According to PBEsol, Sc5AlN6 [P2/m] has a formation energy of -1.90 eV per atom.

According to PBEsol, ZrNbAs [P4/nmm] (remark: doubtful: the cell is unstable against strain in DFT) has an elastic constant C11 of 177.8 GPa, an elastic constant C12 of 218.4 GPa, an elastic constant C13 of 96.71 GPa, an elastic constant C33 of 317.2 GPa and an elastic constant C44 of 71.90 GPa.

According to vdW-DF-C09, HfAuAg [I4mm] has a calculated band gap of 0.00 eV.

At the rMS-RPBEl level, NiRuMo2 [P4/mmm, tetragonal] shows a density of states within about 0.2 eV of the Fermi level of 0.591 states/eV per atom and a mean Fermi velocity of 5.196 10⁵ m/s.

According to rev-vdW-DF2, Au2ScYGe2 [P3m1, trigonal] (remark: doubtful: the average over energy may be far from the value at the Fermi level itself, and can even change the other way) has a density of states within about 0.2 eV of the Fermi level of 0.292 states/eV per atom.

At the PBEsol level, AlGaZn2Ca [I-4m2, tetragonal] shows a density of states within about 0.2 eV of the Fermi level of 0.342 states/eV per atom, a Drude plasma energy (mean over directions) of 6.359 eV, a Drude plasma energy (in the basal plane) of 6.671 eV, a Drude plasma energy (along c) of 5.682 eV, a resistivity times mean free path, ρλ (mean over directions) of 11.30 10⁻¹⁶ Ω m² and a resistivity times mean free path, ρλ (in the basal plane) of 10.68 10⁻¹⁶ Ω m².

At the rev-vdW-DF2 level, ordered Zr0.5Hf1.5Ta [P4/mmm, tetragonal] shows a volume of 20.7 Å³ per atom.

According to HSE06+BSE, Sr2SCl2 [P-3m1, trigonal] has a binding energy of the lowest direct exciton of 1.060 eV, an energy of the lowest bright exciton of 4.175 eV and a refractive index at 589 nm with excitons of 1.972.

At the LDA level, LaYMo2N6 [Pm] (+1.2% uniaxial strain along [001]) shows a calculated smallest direct gap of 1.202 eV.

According to HSE06, Al2NP [Pmn21] (+1% biaxial strain in the (001) plane) has a calculated band gap of 1.08 eV.

At the HSE06 level, Mg3BaTe4 [Pm-3m, cubic] shows a calculated band gap of 0.50 eV.

According to PBEsol, Cu2RhSc [P4/mmm, tetragonal] has a resistivity times mean free path, ρλ (in the basal plane) of 26.26 10⁻¹⁶ Ω m², a resistivity times mean free path, ρλ (along c) of 32.54 10⁻¹⁶ Ω m², a Poisson's ratio (Hill average) of 0.317, a longitudinal speed of sound in a polycrystal of 5.393 km/s, a transverse speed of sound in a polycrystal of 2.790 km/s and an elastic Debye temperature of 388.9 K.

According to HSE06, ordered In0.25Al0.75As0.5Sb0.5 [R3m, rhombohedral] (6 GPa) has a lowest optical phonon at the zone centre (negative if imaginary) of 38.80 cm⁻¹.

According to r2SCAN, barium fluorozirconate [Fm-3m, cubic] (remark: doubtful: two programs disagree under PBEsol) has an electron effective mass of 3.05 electron masses.

According to r2SCAN, BaNa4As2 [R-3m, rhombohedral] has a lattice constant a of 4.994 Å, a lattice constant c of 26.20 Å, a density of 3.337 g/cm³ and a mean distance to the nearest neighbour of 3.017 Å.

According to PBEsol, lanthanum indium oxide [R-3c, rhombohedral] has a volume of 13.9 Å³ per atom. Experimentally, LaInO3 (Pnma) has a volume of 13.97 Å³/atom (295 K, diffraction).